Calculated properties

1. ThHfTe4I4 in No. 5: HSE06 hybrid DFT calculated E_g (direct) 1.35 eV
2. Ca2IrH5 in No. 107: r2SCAN meta-GGA mean atomic volume 12 Å³ per atom
3. LiBiO2 in No. 13: r2SCAN meta-GGA formation energy -1.6 eV atom⁻¹
4. AgBr in No. 194: r2SCAN, of the electrons alone real part of the refractive index 2.272, birefringence magnitude 0.013 [experiment: AgBr (face centered cubic, Fm-3m): refractive index = 2.31 (at 500 nm)]
5. BeCN2 in No. 36: r2SCAN meta-GGA maximum electromechanical coupling coefficient k_t² 0.6 %, maximum longitudinal piezoelectric strain coefficient 1.0 pC/N, highest longitudinal piezoelectric stress constant 0.58 C m⁻², g_33,max 10.8 mV m/N, hydrostatic piezoelectric strain constant 0.3 pC/N, highest piezoelectric charge constant in shear 2.6 pC/N
6. Gd2IrPtH4 in No. 38, element: H: a learned potential, harmonic, on a structure that the potential relaxed and DFT didn't lowest zone-center optical phonon frequency (MLIP, imaginary shown as negative) 89 cm^-1, ω_max(Γ) (MLIP, no LO-TO splitting) 1820 cm^-1, minimum phonon frequency over cell-doubling q-points with a machine-learned interatomic potential (negative values denote imaginary frequencies) 49 cm^-1, frequency of the most unstable phonon mode with a machine-learned interatomic potential (negative, or 0 if all modes are stable) 0 cm^-1, phonon ω_max (MLIP) 1828 cm^-1, mean phonon frequency ⟨ω⟩ (MLIP) 651 cm^-1
7. Pb2HfS4 in No. 64: derived from perturbation theory for the dielectric response (r2SCAN) maximum principal refractive index n_max 3.25, mean Born effective charge Z* of lead 3.86 e
8. CaAu2 in No. 139: GGA-PBEsol mean atomic volume 21 Å³ per atom [experiment: CaAu2 (Imma): volume = 21.88 Å³/atom (diffraction)]